Simulation summary

Calculations on a (100) film of Hf₂Pd (about 8 Å thick) with r2SCAN+D3(BJ) yield an electronic density of states near the Fermi level (within about 0.2 eV) of 0.674 states/eV per atom. Calculations on ordered Ge₁.₅Si₁.₅N₄ in Pm, No. 6 with RPBE+D3 yield a theoretical largest energy gap near the Fermi level of 3.389 eV and a theoretical energy gap between occupied and unoccupied states of 3.389 eV. With PBE+D4, we obtain for a (001)-oriented surface of lime (CaO) (14.2 Å film) an ionisation energy of 4.01 eV. Calculations on an Ag substitutional on Pd in PtPdSi in I4̄m2, No. 119 (1 in 8) with GGA-PBE yield an a-axis length of 4.072 Å, a unit cell dimension c of 5.736 Å, an average distance from the dopant site to its 4 nearest neighbors of 2.545 Å and a relative variation of the volume per atom of 0.985 %. With GGA-PBE, we obtain for a (001)-oriented surface of GeTe (germanium telluride) in Pnma, No. 62 (6.4 Å film) an electron affinity of 4.13 eV. Experimentally, GeTe (R3m) has an electron affinity of 4.2 eV (2e+20 carriers per cm³, from Al-Al2O3-GeTe junction, tunnelling). With PET-OMAD-S+D3(BJ) (machine-learned potential), we obtain for a sheet of WMo₂S₆ in Cm, No. 8 (2 layers) a cleavage energy of 0.93 J m-2. Calculations on a neutral Se vacancy defect in SiSe₂ (silicon diselenide) in Ibam, No. 72 (48-atom cell, Si-rich) with rev-vdW-DF2 (remark: doubtful: it includes the strain energy of another functional's geometry) yield a ΔEf of 1.38 eV. With r2SCAN+D3(BJ), we obtain for a (111)-oriented surface of Cu3Au-type HfRh₃ (11.2 Å film) a work function Φ of 4.54 eV. With r²SCAN, we obtain for ilmenite NaSbO3 in R-3 an a-axis length of 5.311 Å, a unit cell dimension c of 15.85 Å, a volumetric mass density of 4.960 g/cm^3, an average nearest-neighbor distance of 2.050 Å and a mean nearest-neighbour (NN) distance of sodium for a coordination number of 6 of 2.417 Å. As measured, NaSbO3 (R-3) has a = 5.301, c = 15.932 Å (X-ray diffraction) and a density of 4.82 g/cm³ (brizziite, specific gravity). Calculations on CoNi₃Ge₂Si₂ in Pm, No. 6 with GGA-PBE yield a volume of 12.8 A^3/atom. With GGA-PBEsol, we obtain for a Sn substitutional on Mg in MgAl₃ in Cmmm, No. 65 (1 in 8) (remark: doubtful) an energy of substitution of 0.39 eV. Calculations on a Bi substitutional on Zr in cubic barium zirconate (1 in 8) with vdW-DF2 (remark: doubtful) yield a total magnetic moment per cell of 0.407 Bohr magnetons and a largest local magnetic moment (spin contribution) of 0.071 Bohr magnetons. With r2SCAN+D3(BJ), we obtain for neutral O in an interstitial position in 1T-platinum ditelluride (27-atom cell) a largest displacement of a host atom of 0.319 Å. Calculations on WMoSi4 in C2/m with GGA-PBE (remark: doubtful: it includes the strain energy of another functional's geometry) yield a formation energy per atom of -0.41 eV/atom. Calculations on a neutral Mo vacancy defect (site 1 of 2) in Ta₂Mo₂AsP₃ in Cm, No. 8 (24-atom cell) with GGA-PBEsol yield an electronic density of states near the Fermi level (within about 0.4 eV) of 0.336 states/eV per atom. Calculations on a (112̄0)-oriented surface of GeSi₂ in P3m1, No. 156 (7.8 Å film, hydrogen-capped) with r²SCAN yield an E_surf with the bulk solid and H₂ molecules as reference states of 0.189 J m-2. Calculations on S substituting for Se in 2H-WSe2 in P63/mmc (1 in 16) with HSEsol yield a theoretical largest energy gap near the Fermi level of 1.377 eV and a theoretical energy gap between occupied and unoccupied states of 1.377 eV. Measurements on undoped WSe2 (2H, P63/mmc) find a band gap of 1.3 eV (time-resolved ARPES). With GGA-PBEsol, we obtain for a (110)-oriented surface of Pd (palladium) in Fm3̄m, No. 225 (11.0 Å film) an average nearest-neighbor distance of 2.682 Å, a film thickness (nucleus to nucleus) of 9.414 Å and a min. internuclear distance of 2.661 Å. Calculations on Mg₃ZnSe₂S₂ in P4/mmm, No. 123 with GGA-PBEsol yield a theoretical VBM–CBM gap of 0.00 eV. Calculations on a sheet of ordered GaTe₀.₅Se₀.₅ in R3m, No. 160 (1 layer) with DFT-LDA yield a formation energy per atom of -0.39 eV/atom. Calculations on W substituting for Ta in Ta2NbGe6 in C222 (1 in 8) with GGA-PBE yield an energy of substitution of 1.06 eV. Calculations on neutral Ge on the Si site (next to 1 C) in Si₃CGe₂ in P3m1, No. 156 (24-atom cell) with GGA-PBEsol yield a mean outward displacement of first-shell atoms from the defect site of 0.051 Å and a largest displacement of a host atom of 0.058 Å. Calculations on WMo₆ in C2/m, No. 12 with PET-MAD-S 1.6 (machine-learned potential) yield a K0 of 182 GPa. With PBE+D3(BJ), we obtain for a sheet of BiInSe3 in R3m (3 layers) (remark: doubtful) an ionisation energy of 5.99 eV.